Experimentally, Zn2SiO4 (R-3) has a = 13.94, c = 9.3 Å (willemite, 298 K). At the rev-vdW-DF2 level, Zn2SiO4-I shows an a of 14.030 angstrom and a unit-cell parameter c of 9.355 angstrom.

As measured, MoO3 (Pnma) has a = 13.864, b = 3.698, c = 3.958 Å (powder X-ray diffraction, on the paper's own axes). According to vdW-DF3-opt2, alpha-MoO3 in Pnma, No. 62 has an a of 14.108 angstrom, a b-axis length of 3.697 angstrom and a unit-cell parameter c of 3.898 angstrom.

Measurements on Ba3GeS5 (Pnma) find a = 12.053, b = 9.55, c = 8.598 Å (296 K, diffraction, on the paper's own axes). At the PBEsol level, Ba3GeS5 in Pnma shows an a of 11.858 angstrom, a b-axis length of 9.500 angstrom and a unit-cell parameter c of 8.517 angstrom.

Experiment gives TiPt (Pmma) a = 4.592, b = 2.761, c = 4.838 Å (powder, on the paper's own axes). According to RPBE, B19 TiPt has an a of 4.663 angstrom, a b-axis length of 2.795 angstrom and a unit-cell parameter c of 4.914 angstrom.

In experiments on AgAsSe2 (R-3m), a = 3.915, c = 20.376 Å (diffraction). At the revPBE level, AgAsSe2 in R-3m, No. 166 shows an a of 3.944 angstrom and a unit-cell parameter c of 19.979 angstrom.

As measured, CaMg(CO3)2 (R-3) has a = 4.807, c = 16.002 Å (dolomite, 297 K). According to revTPSS, dolomite CaMg(CO3)2 in R-3 has an a of 4.830 angstrom and a unit-cell parameter c of 16.045 angstrom.

In the lab, Zr2Co (I4/mcm) shows a = 6.367, c = 5.513 Å (CuAl2 type). At the vdW-DF3-opt2 level, Zr2Co in I4/mcm, No. 140 shows an a of 6.280 angstrom and a unit-cell parameter c of 5.458 angstrom.

Experiment gives Nb3Ir (Pm-3n) a = 5.131 Å (diffraction). At the RPBE level, A15 Nb3Ir shows an a of 5.189 angstrom.

When Cr5B3 (I4/mcm) is measured, a = 5.473 Å (tetragonal). According to optB86b-vdW, Cr5B3 in I4/mcm has an a of 5.414 angstrom and a unit-cell parameter c of 9.908 angstrom.

Measurements on GdRh2 (Fd-3m) find a = 7.514 Å (MgCu2 type, Gd-rich sample). At the r²SCAN0 level, GdRh2 in Fd-3m shows an a of 7.488 angstrom.

Experimentally, BaH2 (Pnma) has a = 6.81, b = 4.168, c = 7.87 Å (powder X-ray diffraction, on the paper's own axes). According to PBEsol, BaH2 in Pnma, No. 62 has an a of 6.639 angstrom, a b-axis length of 4.113 angstrom and a unit-cell parameter c of 7.709 angstrom.

As measured, Co2FeSi (Fm-3m) has a = 5.66 Å (L2_1, single crystal, Laue diffraction). According to optB86b-vdW, Heusler Co2FeSi has an a of 5.590 angstrom.

In the lab, TbInO3 (P63cm) shows a = 6.319, c = 12.295 Å (hexagonal YMnO3 type). At the LAK level, TbInO3 in P63cm, No. 185 shows an a of 6.368 angstrom and a unit-cell parameter c of 12.395 angstrom.

Experiment gives PtSb2 (Pa-3) a = 6.44 Å. According to optB88-vdW, pyrite-type PtSb2 has an a of 6.570 angstrom.

At the r2SCAN level, Cs in Fm-3m shows an a of 7.926 angstrom.

According to B3LYP, BaTe4O9 in C2/c, No. 15 has an a of 20.579 angstrom, a b-axis length of 4.637 angstrom, a unit-cell parameter c of 23.642 angstrom and a lattice parameter β of 112.96 deg.